DFT results

Calculations on La8CoAl2 (C2/m) with r2SCAN yield a volume of 29.9 Å^3/atom. Calculations on Ba₂AuIn₃Sn₄ (#115) with r2SCAN yield a volume of 30.2 Å^3/atom. With r2SCAN, we obtain for BaNi₂Sb₂ (#139) a volume of 23.0 Å^3/atom. Calculations on BaCoF₅ (#12) with r2SCAN+U yield a volume of 13.8 Å^3/atom. Calculations on Na₃PaPu₃Te₈ (#166) with r2SCAN+rVV10 yield a volume of 34.3 Å^3/atom. Calculations on Cs₂Rb₂ZnAs₂ (#166) with r2SCAN+rVV10 yield a volume of 42.3 Å^3/atom. With r2SCAN+rVV10, we obtain for C₂₄H₂₂Na₂O₁₂P₄ (#2) a volume of 9.7 Å^3/atom. With r2SCAN, we obtain for Zr4RhSi (I422) a volume of 19.5 Å^3/atom. With r2SCAN, we obtain for Fe₃GaAs (#187) a volume of 14.0 Å^3/atom. With r2SCAN, we obtain for CaZrNi₂As₂ (#194) a volume of 17.5 Å^3/atom. With r2SCAN, we obtain for FeCoCuGe₂ (#51) a volume of 13.2 Å^3/atom. With r2SCAN, we obtain for NiSc₆Se₅ (#12) a volume of 20.4 Å^3/atom. Calculations on BaCuScTe2S (Cmcm) with r2SCAN+rVV10 yield a volume of 26.0 Å^3/atom. Calculations on Mn3RhS6 (R-3) with r2SCAN yield a volume of 17.5 Å^3/atom. Calculations on ZrSnS₃ (#11) with r2SCAN+rVV10 yield a volume of 24.0 Å^3/atom. When ZrSnS3 (Pnma) is measured, the volume is 23.63 Å³/atom (295 K, diffraction). With r2SCAN+rVV10, we obtain for BaI₄ (#2) a volume of 42.6 Å^3/atom. With r2SCAN, we obtain for Er₅Si₄ (#62) a volume of 22.3 Å^3/atom. As measured, it has a volume of 22.07 Å³/atom (diffraction). With r2SCAN, we obtain for ScHSe (#187) a volume of 13.9 Å^3/atom. Calculations on MgAu₄Al₂ (#194) with r2SCAN yield a volume of 16.9 Å^3/atom. Calculations on MoInSn (#70) with r2SCAN yield a volume of 21.3 Å^3/atom. Calculations on barium copper tin selenide (#23) with r2SCAN+rVV10 yield a volume of 26.7 Å^3/atom. Measurements on BaCu2SnSe4 (Ama2) find a volume of 26.37 Å³/atom (298 K, diffraction). Calculations on RaCrN₃ (#11) with r2SCAN yield a volume of 15.8 Å^3/atom. With r2SCAN, we obtain for RbEuP₄O₁₂ (#14) a volume of 13.8 Å^3/atom. Calculations on La₃SnO₂ (#139) with r2SCAN yield a volume of 23.8 Å^3/atom.